Compound & Symmetry & Case & Method & Remark & Result & experiment \\
\hline
MoNbAl4 & P2 & - & optB86b-vdW & - & density of electronic states g(E) within roughly 0.4 eV on either side of the Fermi level 0.767 states/eV per atom & - \\
Cr3Te4 & C2/m & no spin & r2SCAN & - & density of electronic states g(E) within roughly 0.4 eV on either side of the Fermi level 0.878 states/eV per atom & - \\
Nb3Te4 & P63/m & +0.5% biaxial strain in the (0001) plane & PBE & - & density of electronic states g(E) within roughly 0.4 eV on either side of the Fermi level 0.432 states/eV per atom; energy relative to the unstrained structure 0.151 meV/atom; average in-plane stress (tensile positive) 0.415 GPa & - \\
V2CoNiSi8 & #160 & +1% biaxial strain in the (0001) plane & PBEsol & - & density of electronic states g(E) within roughly 0.4 eV on either side of the Fermi level 0.469 states/eV per atom & - \\
V2Ti2S7Se & #156 & on the lattice of V2Sn2S7Se & PBE+D3(BJ) & - & density of electronic states g(E) within roughly 0.4 eV on either side of the Fermi level 0.507 states/eV per atom; spin polarisation near the Fermi level 59.71 %; largest atomic spin magnetic moment 1.078 Bohr magnetons & - \\
SnSi9C2 & Cm & -1% uniaxial strain along [010] & LDA & - & density of electronic states g(E) within roughly 0.4 eV on either side of the Fermi level 0.135 states/eV per atom; σ_uniaxial (tensile > 0) -1.353 GPa & - \\
InAg3O2 & Cmce & -1.5% biaxial strain in the (100) plane, other dimensions held & PBEsol & - & density of electronic states g(E) within roughly 0.4 eV on either side of the Fermi level 0.133 states/eV per atom & - \\
indium & #166 & - & LDA+SOC & doubtful & density of electronic states g(E) within roughly 0.4 eV on either side of the Fermi level 0.420 states/eV per atom & - \\
Ca3AsTaO7 & #107 & - & r2SCAN & doubtful & density of electronic states g(E) within roughly 0.4 eV on either side of the Fermi level 0.052 states/eV per atom & - \\
TaPt3S6Se2 & #10 & +2% biaxial strain in the (100) plane, other dimensions held & PBE+D3(BJ) & doubtful: the average over energy may be far from the value at the Fermi level itself, and can even change the other way & density of electronic states g(E) within roughly 0.4 eV on either side of the Fermi level 0.337 states/eV per atom & - \\
AuAgSn2 & #156 & on the lattice of AuCuSn2 & PBE & - & density of electronic states g(E) within roughly 0.4 eV on either side of the Fermi level 0.329 states/eV per atom & - \\
Ti3MoN2 & #5 & - & PBEsol & - & density of electronic states g(E) within roughly 0.4 eV on either side of the Fermi level 0.658 states/eV per atom & - \\
CuSnO2 & #25 & - & LDA & - & density of electronic states g(E) within roughly 0.4 eV on either side of the Fermi level 0.408 states/eV per atom; largest atomic spin magnetic moment 0.000 Bohr magnetons & - \\
PdCrO2 & C2/m & +2% biaxial strain in the (001) plane & PBEsol & - & density of electronic states g(E) within roughly 0.4 eV on either side of the Fermi level 0.314 states/eV per atom; largest atomic spin magnetic moment 2.591 Bohr magnetons; energy relative to the unstrained structure 6.267 meV/atom; average in-plane stress (tensile positive) 4.843 GPa & PdCrO2 (R-3m): ordered moment = 2.2 μB (for Cr, at 2 K, by neutron diffraction, on a single crystal) \\
Ta3AlC2 MAX phase & - & +2% uniaxial strain along [1-100], other dimensions held & PBE & - & density of electronic states g(E) within roughly 0.4 eV on either side of the Fermi level 0.233 states/eV per atom; energy relative to the unstrained structure 7.213 meV/atom; σ_uniaxial (tensile > 0) 8.317 GPa & - \\
MnCoNi2 & #47 & -2% uniaxial strain along [100] & PBEsol & - & density of electronic states g(E) within roughly 0.4 eV on either side of the Fermi level 1.290 states/eV per atom; largest atomic spin magnetic moment 2.772 Bohr magnetons; energy relative to the unstrained structure 4.199 meV/atom; σ_uniaxial (tensile > 0) -6.270 GPa & - \\
W5Mo2N7 & P-6m2 & -1% uniaxial strain along [0001] & PBEsol & - & density of electronic states g(E) within roughly 0.4 eV on either side of the Fermi level 0.515 states/eV per atom; energy relative to the unstrained structure 1.742 meV/atom; σ_uniaxial (tensile > 0) -5.426 GPa & - \\
Ru3AuAlB7 & Pm & +2% biaxial strain in the (001) plane, other dimensions held & PBEsol & - & density of electronic states g(E) within roughly 0.4 eV on either side of the Fermi level 0.297 states/eV per atom; average in-plane stress (tensile positive) 10.52 GPa & - \\
WRe3O12 & #25 & +0.8% uniaxial strain along [100] & LDA & doubtful & density of electronic states g(E) within roughly 0.4 eV on either side of the Fermi level 0.355 states/eV per atom & - \\
Fe2SbO5 & I41/amd & - & SCAN & doubtful & density of electronic states g(E) within roughly 0.4 eV on either side of the Fermi level 0.284 states/eV per atom & - \\
IrCo & #166 & -2.4% biaxial strain in the (0001) plane & PBE & - & density of electronic states g(E) within roughly 0.4 eV on either side of the Fermi level 1.226 states/eV per atom; largest atomic spin magnetic moment 1.418 Bohr magnetons & - \\
InB2As3 & #36 & at 16 GPa & LAK & - & density of electronic states g(E) within roughly 0.4 eV on either side of the Fermi level 0.186 states/eV per atom & - \\
Chevrel-phase LiMo6Se8 & #148 & -3% biaxial strain in the (0001) plane & GFN1-xTB (tight binding) & - & density of electronic states g(E) within roughly 0.4 eV on either side of the Fermi level 0.700 states/eV per atom; energy relative to the unstrained structure 8.579 meV/atom; average in-plane stress (tensile positive) -2.716 GPa & - \\
La2Ru3Fe3Si4 & #10 & -0.5% uniaxial strain along [010] & r2SCAN & - & density of electronic states g(E) within roughly 0.4 eV on either side of the Fermi level 0.573 states/eV per atom; spin polarisation near the Fermi level -36.26 %; largest atomic spin magnetic moment 2.031 Bohr magnetons & - \\
CsTe2Se6 & R-3m & - & AM05 & - & density of electronic states g(E) within roughly 0.4 eV on either side of the Fermi level 0.504 states/eV per atom & - \\
Na9Ga4 & Cmcm & - & PBEsol & - & density of electronic states g(E) within roughly 0.4 eV on either side of the Fermi level 0.421 states/eV per atom & - \\
MoTiSe3Te & #11 & - & PBEsol & - & density of electronic states g(E) within roughly 0.4 eV on either side of the Fermi level 0.346 states/eV per atom & - \\
Nb2VN3 & P-6m2 & - & WC & - & density of electronic states g(E) within roughly 0.4 eV on either side of the Fermi level 0.212 states/eV per atom & - \\
TaWSe4 & #12 & -1.5% biaxial strain in the (100) plane & optB88-vdW & doubtful & density of electronic states g(E) within roughly 0.4 eV on either side of the Fermi level 0.460 states/eV per atom & - \\
HfTi3Si4 & #11 & - & WC & - & density of electronic states g(E) within roughly 0.4 eV on either side of the Fermi level 0.401 states/eV per atom & - \\
Hf2NbCr2C5 & #160 & no spin & PBEsol & - & density of electronic states g(E) within roughly 0.4 eV on either side of the Fermi level 0.537 states/eV per atom & - \\
In8O8STe3 & #123 & - & PBEsol & - & density of electronic states g(E) within roughly 0.4 eV on either side of the Fermi level 0.193 states/eV per atom & - \\